First-principles data

[hybrid DFT (HSE06)] monoclinic Cu2HfTe3 (space group C2/m, no. 12): calculated energy gap = 0.55 eV
[HSE06 with spin-orbit coupling] BaCaGe (space group P4/nmm): HSE06+SOC band gap = 0.36 eV, signed inversion gap at the HSE06 level (positive if normal, negative if inverted) = 0.36 eV
[DD-r2SCANH with spin-orbit coupling] PbCl2-type ThS2 (space group Pnma): difference between the lowest direct and fundamental band gaps (E_dir − E_g) in DD-r2SCANH = 0.00 eV
[r2SCAN+rVV10] cotunnite (PbCl2) (space group Pnma): mass per unit volume = 5.89 g/cm3, cohesion energy = 3.36 eV per atom; vs measured: density 5.8 g/cm³ (cotunnite, specific gravity), cohesive energy 191.2 kcal/mol (experimental atomization energy per formula unit)
[DFT (r2SCAN)] CrB-type SrGe (space group Cmcm): smallest principal plasma frequency = 1.50 eV, ω_p (maximum over directions) = 3.38 eV, Fermi velocity (RMS average) = 5.27 10⁵ m/s, bulk resistivity times mean free path, ρ_0λ = 41.7 10⁻¹⁶ Ω m², resistivity–mean free path product along the most favorable axis = 26.0 10⁻¹⁶ Ω m², ρ × λ (worst-case axis) = 94.3 10⁻¹⁶ Ω m²
[a learned potential, which relaxed it where DFT didn't] tetragonal Ta3Ge2 (space group P4/mbm, no. 127): V (MLIP-relaxed) = 16.38 Å³ per atom, ΔE_f (MLIP-only relaxation) = -0.374 eV per atom, ML-potential energy above competing phases at the potential's own optimised structure = 73 meV atom⁻¹
[a fit to the RPA's screening (on r2SCAN's bands)] monoclinic SnGeI4 (space group P2_1, no. 4): inverse screening length = 1.12 Å⁻¹
[r2SCAN+rVV10] monoclinic K2Be2TeS4 (space group C2/m, no. 12): magnetic moment per atom = 0.00 μ_B/atom
[hybrid DFT (HSE06)] orthorhombic zirconium titanate (ZrTiO4) (space group Pnc2, no. 30): calculated min. direct gap = 4.81 eV; vs measured: ZrTiO4 (alloy, Pbcn): band gap 3.65 eV (diffuse reflectance at room temperature)
[r2SCAN with the coupling to phonons] hexagonal Sc2MoB6 (space group P6/mmm, no. 191): Sommerfeld constant γ from r2SCAN = 3.22 mJ/(mol K²)
[DFT-PBEsol] cubic Th4SbTe3 (space group Pm-3m, no. 221): enthalpy of formation = -1.01 eV per atom
[DFT (r2SCAN)] orthorhombic selenium dioxide (SeO2) (space group Pmc2_1, no. 26): atomic volume = 16.5 Å³ per atom; vs measured: SeO2 (P42/mbc): volume 14.58 Å³/atom (139 K, diffraction)